Formula; Symmetry; System; Functional; Remark; Result; measured
HgZn₅Se₆ (mercury zinc selenide); #6; -; PBEsol; -; "computed largest eigenvalue gap in the neighborhood of the Fermi level 0.586 eV; computed ε(lowest unoccupied) − ε(highest occupied) 0.586 eV"; -
defect chalcopyrite CdIn2Se4; I-4; -; vdW-DF-C09; -; "computed largest eigenvalue gap in the neighborhood of the Fermi level 0.813 eV; computed ε(lowest unoccupied) − ε(highest occupied) 0.813 eV"; band gap 1.3 eV (β, indirect, absorption edge)
Ge₃SSeTe; #8; Se_Te⁰ center, 24-site supercell; PBEsol; -; "computed largest eigenvalue gap in the neighborhood of the Fermi level 0.270 eV; computed ε(lowest unoccupied) − ε(highest occupied) 0.270 eV"; -
ordered ZnSe₀.₅Te₀.₅; #156; I_Se center (site 2 of 3), 1 of 9 replaced; PBE; -; "computed largest eigenvalue gap in the neighborhood of the Fermi level 0.356 eV; computed ε(lowest unoccupied) − ε(highest occupied) 0.000 eV"; undoped ZnSe0.5Te0.5 (alloy, F-43m): band gap 2.3 eV
MgZn2O3; Pmm2; S substituting for O (site 4 of 4), 1 in 24; HSE06@PBE; -; "computed largest eigenvalue gap in the neighborhood of the Fermi level 2.953 eV; computed ε(lowest unoccupied) − ε(highest occupied) 2.953 eV"; MgZn2O3 (alloy, P63mc): band gap 3.99 eV (film, optical transmission)
HfO₂ (hafnium oxide); #137; V_Hf⁰ center, 24-site supercell; PBEsol; -; "computed largest eigenvalue gap in the neighborhood of the Fermi level 3.517 eV; computed ε(lowest unoccupied) − ε(highest occupied) 0.145 eV"; undoped HfO2 (monoclinic, P21/c): band gap 5.7 eV
Ge₇Si₅; #156; -; GFN1-xTB (tight binding); -; "computed largest eigenvalue gap in the neighborhood of the Fermi level 0.288 eV; computed ε(lowest unoccupied) − ε(highest occupied) 0.288 eV"; -
Sb4S5Se; P1; Ti substituting for Sb (site 2 of 4), 1 in 12; PBE0; doubtful: a missing or small moment may come from starting with too little spin, or none; "computed largest eigenvalue gap in the neighborhood of the Fermi level 0.847 eV; computed ε(lowest unoccupied) − ε(highest occupied) 0.000 eV; net magnetic moment of the simulation cell (spin only) 0.000 μ_B; maximum site-projected spin moment 0.002 μ_B"; -